Calculated properties

| Crystal | Symmetry | System | Method | Remark | Result | experimental value |
|---|---|---|---|---|---|---|
| Mg₂SiO₄ | Fd3̄m, cubic | uniaxial strain ∥ [110]: -2.4%, transverse dimensions constant | PBEsol | without LO-TO splitting | top zone-centre optical mode 838 cm^-1 | unstrained Mg2SiO4 (Fd-3m): highest zone-centre phonon 834 cm⁻¹ (Raman) |
| SnCuO₂ | P4mm, tetragonal | - | optB88-vdW | - | average volume per atom 15.3 Å³/atom | - |
| GeSb₂Te₄ | - | atomically thin sheet | HSE06 | - | calculated direct gap Eg,dir 0.739 eV | - |
| MgZn₄S₃Se₂ | R3m, rhombohedral | +2.4% [11̄00] uniaxial strain | AM05 | - | directional harmonic mean hole mass ⟨1/mh*⟩⁻¹ 0.398 m_0; strain energy 2.773 meV/atom; σ_uniaxial (tensile > 0) 1.774 GPa | - |
| Sn₂SiO₂ | I4̄m2, tetragonal | - | LDA | - | average volume per atom 18.4 Å³/atom | - |
| Ruddlesden–Popper Sr₄V₃O₁₀ | - | - | SevenNet-l3i5 (machine-learned potential) | - | average volume per atom 12.8 Å³/atom | - |
| Y₂CdSe₄ | Fd3̄m, cubic | under an applied pressure of 1 GPa | RPBE | - | average electron effective mass 0.17 m_0 | - |
| In₆Sn | C2/m, monoclinic | - | MACE-MPA-0 (machine-learned potential) | doubtful: it relaxed to a cell whose proportions differ from the given one's by over 8%; without LO-TO splitting | top zone-centre optical mode 98 cm^-1 | - |
| HfZrGe₂O₈ | I4̄, tetragonal | biaxially strained by -2% in the (001) plane | HSE06@PBE | - | calculated direct gap Eg,dir 6.332 eV | - |
| VWC | Pmn2₁, orthorhombic | -1.6% [100] uniaxial strain | MACE-MPA-0 (machine-learned potential) | - | average volume per atom 11.7 Å³/atom | - |
| GeSn2 | I-4m2 | - | LDA | - | minimum optical phonon frequency ω_min at the Γ point (imaginary modes negative) 46.43 cm^-1 | - |
| HfZrNb₂O₈ | P2/m, monoclinic | +3% [010] uniaxial strain | PBE | - | cell length a 6.126 Å; lattice parameter b 3.675 Å; lattice parameter c 6.144 Å; volumetric mass density 7.466 g/cc; mean distance to the closest neighbouring atom 2.157 Å; shortest center-to-vertex distance in the Nb coordination polyhedron 2.150 Å | - |
| TiO₂ (anatase) | - | biaxially strained by +1.2% in the (001) plane | GFN1-xTB (tight binding) | doubtful | average electron effective mass 1.09 m_0 | unstrained TiO2 (anatase, I41/amd): electron mass 1 m_e (approximate) |
| NaYF₄ | R3̄m, rhombohedral | - | PBEsol | without LO-TO splitting | top zone-centre optical mode 451 cm^-1 | - |
| Sc₂GaAlO₆ | Cm, monoclinic | biaxially strained by +2.4% in the (100) plane | PBEsol | doubtful | directional harmonic mean hole mass ⟨1/mh*⟩⁻¹ 2.432 m_0 | - |
| TiNbO4 | Cmmm | - | PBEsol | - | average volume per atom 11.0 Å³/atom | - |